Calculated properties

crystal & symmetry & case & theory & remark & calculated minimum direct band gap [eV] & expt. \\
\hline
Ca2PbO4 & Pbam & (010) surface, 14.9 Å film & HSE06@PBE & - & 2.873 & - \\
InGaSe2 & R3m, #160 & - & PBE0@PBE & doubtful: the step to a band edge, which was taken from another method's bands, may not hold here & 1.232 & - \\
AgP2 & P21/c & - & HSE06+D3(BJ) & - & 1.359 & - \\
SnSi5 & P3m1, #156 & (11-20) surface, 5.9 Å layer with hydrogen surface passivation & HSEsol & - & 2.071 & - \\
zinc-blende boron arsenide & - & - & LDA & - & 3.317 & smallest direct gap 4.12 eV (298 K, ellipsometry) \\
CuPt-ordered GaAlAs2 & - & (11-20) surface, film thickness 12.2 Å & HSE06@PBE & - & 1.954 & - \\
Cd5S3SeTe & R3m, #160 & (11-20) surface, film thickness 8.5 Å & HSE06 & - & 2.274 & - \\
Hf2Se3S & Cm, #8 & sheet, thickness of 2 layers & PBE+D3(BJ) & - & 0.522 & bulk Hf2Se3S (alloy, P-3m1): band gap 1.35 eV (300 K, optical absorption edge) \\
monoclinic lithium carbonate & - & - & PBE & - & 5.212 & optical gap 7.5 eV (roughly, between 7.1 and 7.6 eV by the onset's assumed shape, at 295 K, by reflection electron energy loss spectroscopy) \\
HfPtS4 & P2/m, #10 & sheet, 1 monolayer & r2SCAN+rVV10 & doubtful: the cell's symmetry or starting geometry may have kept it from a lower structure & 1.337 & - \\
GeSiO4 & P2_1/c, #14 & (001) surface, film thickness 7.0 Å & HSE06@PBE & - & 4.832 & - \\
ScInN2 & P3m1 & (11-20) surface, 7.1 Å film & LDA & - & 1.554 & - \\
HgTe (mercuric telluride) & F-43m, #216 & (110) surface, film thickness 9.2 Å & PBEsol & - & 0.655 & bulk HgTe (F-43m): band gap 0.0 eV (300 K) \\
ScSnSe2I & I-4m2, #119 & - & HSE06 & - & 1.071 & - \\
HfZrS4 & C2/m & sheet, 2 layers & optB86b-vdW & - & 1.024 & - \\
WZ indium(III) phosphide & - & (10-10) surface, film thickness 14.6 Å & PBE & - & 0.854 & InP (P63mc): band gap 1.42 eV (nanostructure, 300 K, photoluminescence) \\
B1 sodium hydride & - & (001) surface, film thickness 12.0 Å & HSE06@PBE & - & 4.875 & - \\
Li3AgPCl & R3m, #160 & (11-20) surface, film thickness 7.1 Å & HSE06@PBE & - & 2.637 & - \\
InS (indium monosulfide) & P-6m2, #187 & - & PBE0@PBE & - & 2.173 & InS (orthorhombic, Pnnm): smallest direct gap 2.58 eV (single crystal, 10 K, optical absorption) \\
TlBiSeTe & R3m, #160 & - & LDA & - & 0.145 & - \\
germanium-I & - & - & AM05 & - & 0.166 & - \\
Zn2CdS3 & Cmc2_1, #36 & - & HSE06@PBE & - & 2.842 & - \\
cinnabar (mercuric sulfide) & P3_221, #154 & (10-10) surface, film thickness 11.9 Å & HSE06 & - & 2.579 & bulk HgS (hexagonal, P3121): band gap 2.0 eV (300 K) \\
tetragonal LaOBiS2 & - & sheet, 1 monolayer & HSE06@PBE & - & 1.280 & bulk LaOBiS2 (tetragonal layered, CeOBiS2 type, P4/nmm): band gap 1.0 eV (powder, diffuse reflectance) \\